First-principles data

We ran HISS+SOC on a monoclinic LaScO<sub>3</sub>(001) slab (P2<sub>1</sub>/m, monoclinic) (d<sub>slab</sub> = 19.2 Å) and found that its calculated E<sub>g</sub> is 5.47 eV. In experiments on bulk LaScO3 (Pnma), the band gap is 6.0 eV (onset of optical conductivity). We ran DFT-LDA on a neutral Al-site vacancy (next to 4 S) in orthorhombic AlPS<sub>2</sub>Se<sub>2</sub> (P222, orthorhombic) (24-atom supercell) and found that its total magnetic moment per cell is 1 μB and its maximum site-projected spin moment is 0.463 μB. We ran HSE06 hybrid DFT on Ag4AlGa3Te8 (P1) and found that its calculated E<sub>g</sub> is 1.39 eV. When P substituting for Te (site 2 of 2) in Pt2SSe2Te (Pm) (1 in 4) is calculated with HSEsol, the D(E) averaged from about 0.4 eV below to about 0.4 eV above E<sub>F</sub> is 0.134 states/eV per atom. When monoclinic MgP<sub>4</sub> (P2<sub>1</sub>/c, monoclinic) is calculated with HSE06 hybrid DFT, the formation energy is -0.38 eV atom⁻¹. When tetragonal NiAgAl<sub>2</sub> (P4/mmm, tetragonal) is calculated with r2SCAN meta-GGA, the a-axis length is 2.895 Å and the lattice parameter c is 6.646 Å. When a neutral O-site vacancy (next to 2 Ir and 1 Mo) in rhombohedral MoIr<sub>3</sub>O<sub>8</sub> (R-3, rhombohedral) (supercell size: 24 atoms, reference: pure elements) is calculated with revTPSS (remark: doubtful: it includes the strain energy of another functional's geometry), the defect formation energy is 3.90 eV. When orthorhombic Sr<sub>2</sub>CuO<sub>3</sub> (Immm, orthorhombic) is calculated with HSE12s (remark: doubtful: a missing or small moment may come from starting with too little spin, or none), the calculated E<sub>g</sub> is 0.00 eV. Measurements on Sr2CuO3 (Immm) find a band gap of 1.5 eV (single-chain cuprate).